{"compound": "Zr2CN", "space_group": "P4/mmm", "system": "-1.5% uniaxial strain along [001]", "method": "DFT-PBE", "volume [Å³ per atom]": 12.4}
{"compound": "Al2AsSb", "space_group": "P4/mmm", "method": "DFT-r2SCAN", "density of states within about 0.2 eV of the Fermi level [states/eV per atom]": 0.499}
{"compound": "Hf2 S6 Zr1", "system": "sheet, -2% biaxial strain in its plane", "method": "rev-vdW-DF2", "remark": "doubtful", "mean electron effective mass [electron masses]": 0.39}
{"compound": "Li1 O6 Os1 Si2", "space_group": "Fm-3m", "method": "DFT-PBEsol", "volume [Å³ per atom]": 10.7}
{"compound": "ordered Cd0.5Hg0.5S", "space_group": "P-4m2", "method": "DFT-r2SCAN", "volume [Å³ per atom]": 25.8}
{"compound": "fluorite CdF2", "space_group": "Fm-3m", "method": "DFT (LDA)", "shear modulus (Hill average) [GPa]": 36.13, "Young's modulus (Hill average) [GPa]": 99.21, "elastic constant C11 [GPa]": 211.1, "elastic constant C12 [GPa]": 89.84, "elastic constant C44 [GPa]": 25.20, "measured": "shear modulus = 33 GPa, C11 = 184 GPa (cubic), C12 = 67 GPa (cubic), C44 = 22 GPa (fluorite, single crystal, 295 K)"}
{"compound": "C1 O4 Sn1", "space_group": "C2/m", "method": "MACE-MPA-0 (machine-learned potential)", "volume [Å³ per atom]": 14.1}
{"compound": "BCT-ZnO", "system": "-0.75% uniaxial strain along [100]", "method": "DFT-PBEsol", "volume [Å³ per atom]": 12.4, "measured": "unstrained ZnO (P63mc): volume = 11.90 Å³/atom (298 K, diffraction)"}
{"compound": "Al2 Nb1 Ru3", "space_group": "P-3m1", "method": "PET-OMat-S (machine-learned potential)", "lowest optical phonon at the zone centre (negative if imaginary) [cm⁻¹]": 165.2}
{"compound": "ordered Cd0.5Zn0.5Se0.5Te0.5", "space_group": "Pmm2", "method": "DFT-PBE", "hole mass (harmonic mean over directions) [m_e]": 0.138}
{"compound": "ordered PtSSe0.75Te0.25", "space_group": "P3m1", "method": "DFT (LDA)", "remark": "doubtful: it includes the strain energy of another functional's geometry", "formation energy [eV per atom]": -0.01}
{"compound": "Eu1 Fe1 Mg7 Ru4", "space_group": "Imm2", "method": "PBE+U", "net magnetic moment [μB per atom]": 0.32}
{"compound": "ordered InP0.25As0.25Sb0.5", "space_group": "R3m", "method": "PBE+D3(BJ)", "remark": "doubtful: it includes the strain energy of another functional's geometry", "formation energy [eV per atom]": -0.07}
{"compound": "As1 Ca1 Cd1 I1", "space_group": "Pmm2", "method": "PET-MAD-S 1.6 (machine-learned potential)", "volume [Å³ per atom]": 38.2}
{"compound": "PdCo2Si3", "space_group": "P4mm", "method": "SevenNet-l3i5 (machine-learned potential)", "remark": "doubtful: it relaxed to a cell whose proportions differ from the given one's by over 8%", "volume [Å³ per atom]": 12.1}
{"compound": "ordered Ir2Si0.5Ge0.5", "space_group": "P-6m2", "method": "DFT-PBEsol", "density of states within about 0.2 eV of the Fermi level [states/eV per atom]": 0.484}
{"compound": "AlNbAs2Br2", "system": "sheet", "method": "DFT (LDA)", "remark": "doubtful", "ionization potential [eV]": 5.60}
{"compound": "orthorhombic CaCl2", "space_group": "Pnnm", "method": "DFT-r2SCAN", "theoretical band gap [eV]": 5.98, "measured": "band gap = 10.5 eV (single crystal, XPS and quantum yield)"}
{"compound": "ordered W0.5Mo0.5Se2", "system": "sheet, +2.4% uniaxial strain along a shortest lattice vector, other dimensions held", "method": "HSE06@PBE", "theoretical band gap [eV]": 1.98}
{"compound": "fluorite-type SnO2", "method": "DFT-PBEsol", "formation energy [eV per atom]": -1.51, "measured": "SnO2 (tetragonal, P42/mnm): formation enthalpy = -580.7 kJ/mol (298 K)"}
{"compound": "WSnMo2Te8", "space_group": "P3m1", "method": "rev-vdW-DF2", "volume [Å³ per atom]": 26.5}
{"compound": "Al6 Te7", "space_group": "P2_1/m", "method": "DFT-PBEsol", "density of states within about 0.4 eV of the Fermi level [states/eV per atom]": 0.195}
{"compound": "N2 Sn1 Zn1", "space_group": "P-6m2", "method": "PBE+D3(BJ)", "density [g/cm³]": 5.962, "mean distance to the nearest neighbour [Å]": 1.990, "lattice constant a [Å]": 3.447, "lattice constant c [Å]": 5.742, "mean distance from the Sn site to its 3 nearest neighbours [Å]": 1.990}
{"compound": "Ge2P2Te", "system": "sheet, +2.4% biaxial strain in its plane", "method": "DFT (LDA)", "density of states within about 0.2 eV of the Fermi level [states/eV per atom]": 0.389, "energy relative to the unstrained cell [meV/atom]": 13.26, "mean in-plane stress, positive in tension [N/m]": 3.667}